{"formula": "MnCo4Al2Ga", "sg": "Pmmm, No. 47", "xc": "PBEsol", "mean density of states in a window of roughly ±0.2 eV centred on EF [states/eV per atom]": 0.492, "spin polarisation of the electronic states near the Fermi level [%]": 54.82, "VRH shear modulus G [GPa]": 103.1, "E_Hill [GPa]": 263.7, "maximum atom-resolved spin moment [μ_B]": 2.773, "Poisson's ratio (Hill)": 0.279}
{"formula": "NbSn2Se6", "sg": "C2/m, No. 12", "case": "pressure: 1.5 GPa", "xc": "HSE06+D3(BJ)", "mean density of states in a window of roughly ±0.2 eV centred on EF [states/eV per atom]": 0.117}
{"formula": "HfZrB2", "sg": "P4/mmm, No. 123", "case": "lattice parameters set to HfZrC2 values", "xc": "vdW-DF-C09", "mean density of states in a window of roughly ±0.2 eV centred on EF [states/eV per atom]": 0.501, "average Fermi velocity [10⁵ m/s]": 7.072}
{"formula": "CrCo3", "sg": "P63/mmc", "xc": "v2-sregTM", "mean density of states in a window of roughly ±0.2 eV centred on EF [states/eV per atom]": 1.198}
{"formula": "B3N2As", "sg": "Fmm2, No. 42", "xc": "r2SCAN+D4", "mean density of states in a window of roughly ±0.2 eV centred on EF [states/eV per atom]": 0.104}
{"formula": "URuSb2", "sg": "P4/nmm, No. 129", "xc": "PBEsol", "mean density of states in a window of roughly ±0.2 eV centred on EF [states/eV per atom]": 1.565, "spin polarisation of the electronic states near the Fermi level [%]": 60.53, "maximum atom-resolved spin moment [μ_B]": 1.220}
{"formula": "TaCo2Al", "sg": "Fm-3m, No. 225", "experiment": "ordered moment = 0.75 μB (for Co)", "xc": "OFR2", "mean density of states in a window of roughly ±0.2 eV centred on EF [states/eV per atom]": 0.227, "average Fermi velocity [10⁵ m/s]": 4.381, "spin polarisation of the electronic states near the Fermi level [%]": 99.93, "maximum atom-resolved spin moment [μ_B]": 1.048}
{"formula": "V7Ir", "sg": "I4/mmm, No. 139", "xc": "HSE06", "mean density of states in a window of roughly ±0.2 eV centred on EF [states/eV per atom]": 0.675}
{"formula": "SbGaH6", "sg": "Fm-3m, No. 225", "xc": "PBEsol", "mean density of states in a window of roughly ±0.2 eV centred on EF [states/eV per atom]": 0.114}
{"formula": "Ti2Ru", "sg": "P-3m1, No. 164", "xc": "r2SCAN+rVV10", "mean density of states in a window of roughly ±0.2 eV centred on EF [states/eV per atom]": 0.616, "spin polarisation of the electronic states near the Fermi level [%]": 5.16, "maximum atom-resolved spin moment [μ_B]": 1.270}
{"formula": "Sr2IrPtSi2", "sg": "P-4m2, No. 115", "xc": "BLYP", "mean density of states in a window of roughly ±0.2 eV centred on EF [states/eV per atom]": 0.389, "VRH shear modulus G [GPa]": 27.61, "E_Hill [GPa]": 64.80, "C11 [GPa]": 106.5, "C12 [GPa]": 36.22, "C13 [GPa]": 19.21}
{"formula": "MgFePd6", "sg": "P4/mmm, No. 123", "case": "-2% biaxial strain parallel to (001)", "xc": "r2SCAN", "mean density of states in a window of roughly ±0.2 eV centred on EF [states/eV per atom]": 0.744, "spin polarisation of the electronic states near the Fermi level [%]": -26.49, "maximum atom-resolved spin moment [μ_B]": 3.442}